DFT results

MnZn₃Pt₁₂ [Im3̄m, cubic] / MACE-MPA-0 (machine-learned potential) / formation energy -0.3 eV per atom
ordered Cd₀.₈Zn₀.₂S [R3m, rhombohedral], (0001) plane strained biaxially by +2.4%, remaining dimensions unchanged / r²SCAN / hole mass (harmonic mean over directions) 0.373 m_e / energy relative to the unstrained cell 10.71 meV/atom / mean in-plane stress, positive in tension 3.058 GPa
K2MnCl4Br2 [I4/mmm], +2.4% uniaxial strain along [001], other dimensions held / r²SCAN / mean electron effective mass 0.70 electron masses
NaBrF2 [R-3m] / GGA-PBEsol / hole mass (harmonic mean over directions) 1.286 m_e
Fe₂Ru₉Zn [P4/mmm, tetragonal] / r²SCAN (remark: doubtful) / calculated band gap 0.0 eV
Mg₂Pb₃Se₃S₂ [Imm2, orthorhombic], uniaxial strain ε = -1.5% along [100] / SevenNet-0 (machine-learned potential) / volume 25 Å³ per atom
NbF5 [P4/n] / rev-vdW-DF2 / volume 14 Å³ per atom [experiment: NbF5 (C2/m): volume 14.72 Å³/atom (diffraction)]
NaIrS₂ [P3̄m1, trigonal] / r²SCAN+D3(BJ) / mean electron effective mass 0.41 electron masses
WTeO₆ [P6/mmm, hexagonal], (112̄0) in-plane biaxial strain of +1.2% / r²SCAN / energy relative to the unstrained cell 5.723 meV/atom / mean in-plane stress, positive in tension 5.480 GPa
YGaSiGe [P4/mmm, tetragonal] / LDA / density of states within about 0.2 eV of the Fermi level 0.398 states/eV per atom
WMnGaC [P6̄m2, hexagonal] / GGA-PBEsol / calculated band gap 0.0 eV
MgC2 [P42/mnm], +0.8% biaxial strain in the (001) plane / HSE / calculated smallest direct gap 4.046 eV / median energy of the optical transitions 8.329 eV / energy relative to the unstrained cell 1.091 meV/atom / mean in-plane stress, positive in tension 1.762 GPa
Co₂Ni₃Si₁₀ [Immm, orthorhombic], (001) in-plane biaxial strain of +2.4% / r²SCAN / density of states within about 0.4 eV of the Fermi level 0.166 states/eV per atom / mean in-plane stress, positive in tension 7.674 GPa
As4SnS8 [F-43m], at 4.5 GPa / HSE06+BSE / median energy of the optical transitions 3.948 eV
SrSn₂Se₃ [Immm, orthorhombic], uniaxial strain ε = -1.2% along [010] / HSE / calculated band gap 1.0 eV
Sn₃SeTe₂ [P3̄m1, trigonal], P3̄m1-ordered, unlike-pair fraction 17% / GGA-PBEsol / formation energy -0.3 eV per atom